Calculated properties

Ba3As5PN8O6 (P1, triclinic); r2SCAN; V/N: 14.6 Å3/atom
Ba3Ca3SeS5 (Cm, monoclinic); HSE06; V/N: 28.3 Å3/atom
Ba3SrZn2As2Sb2 (Pm); PBEsol; V/N: 32.7 Å3/atom
NiSn2Pb2 (Immm, orthorhombic); PBEsol; V/N: 25.2 Å3/atom
GeSi7 (I-42m), +1% biaxial strain in the (001) plane; r2SCAN; V/N: 20.7 Å3/atom
ordered Mg0.8Zn0.2Se (I-4m2, tetragonal); PET-OMat-S (machine-learned potential); V/N: 26.3 Å3/atom
silver tetrathiophosphate (Pmn2_1, orthorhombic), ε_biax = +1.5% in the (001) plane; HSE06; V/N: 22.4 Å3/atom; vs measured: unstrained Ag3PS4 (Pmn21): volume = 21.32 Å³/atom (diffraction)
Hf2NbGa (P4/mmm, tetragonal); HISS; V/N: 19.4 Å3/atom